formula  space group  case  method  remark  result  experiment
CaMo2O4  Fd-3m  -  r2SCAN+U+rVV10  -  ρ 5.19 g/cm³; energy relative to competing phases 56 meV/atom  -
tetragonal Na₄OBr₂  I4/mmm, tetragonal  -  r2SCAN+rVV10  -  ρ 3.04 g/cm³; energy relative to competing phases 3 meV/atom; cohesive energy 3.11 eV atom⁻¹  -
hexagonal Au₂CdBi  P-6m2, hexagonal  (10-10)-oriented surface  BEEF-vdW, on RPBE's structures  -  ΔE_ads of H* (DFT, BEEF-vdW) 0.49 eV; adsorption energy ΔE_ads of CO calculated with the BEEF-vdW functional -0.09 eV; ΔΔE_ads(H − CO) from DFT with BEEF-vdW 0.58 eV  -
TbTeI  Pmmn  -  HSE06+D3  -  ρ 6.35 g/cm³; energy relative to competing phases 50 meV/atom  -
quartz (SiO₂)  P3₁21, trigonal  -  r2SCAN meta-GGA  -  mean atomic volume 12.6 A^3/atom  volume = 12.56 Å³/atom (298 K, diffraction)
tetragonal ordered Hf₀.₅Zr₂.₅Si₂  P4/m, tetragonal  -  r2SCAN meta-GGA  -  formation enthalpy -0.92 eV atom⁻¹  -
Nb4NiBi2  I4/mcm  -  r2SCAN meta-GGA  -  bulk modulus B 114 GPa  -
hexagonal Sc₆RuBi₂  P-62m, hexagonal  -  r2SCAN+rVV10  the magnetic order is undecided  max. atomic moment 0.18 μ_B; spontaneous magnetization 0.04 T; absolute spin polarisation at the Fermi level 27 %; min(E_non-FM) − E_FM -4 meV per magnetic atom  -
rhombohedral MgZnTeSe  R3m, rhombohedral  -  HSE06 hybrid DFT  -  formation enthalpy -0.99 eV atom⁻¹  -
tetragonal Si₂Te  I-42m, tetragonal  -  r2SCAN+rVV10  -  modulus of rigidity 20 GPa; Young's modulus 52 GPa  -
monoclinic LiLaO₂  P2₁/c, monoclinic  -  r2SCAN meta-GGA  -  ε_elec from r2SCAN 4.14  -
rhombohedral Tl₃AsSe₃  R3m, rhombohedral  -  r2SCAN meta-GGA  -  modulus of rigidity 5 GPa; Young's modulus 14 GPa  -
tetragonal Cu₂MgSnTe₄  I-42m, tetragonal  (001)-oriented surface, alternative slab cut  r2SCAN+rVV10  may be polar  surface energy σ 0.88 J/m2  -
olivine-type NaGdGeO₄  -  -  PBEsol ΔSCF, scaled to measurement  -  predicted lowest Ce³⁺ 4f → 5d excitation energy 3.35 eV  -
YAG (Y3Al5O12)  Ia-3d  -  DFT (PBEsol)  -  bulk modulus B 180 GPa  bulk modulus = 187 GPa (garnet)
wolframite-type ScTaO₄  -  -  TASK  -  computed energy gap 5.24 eV  -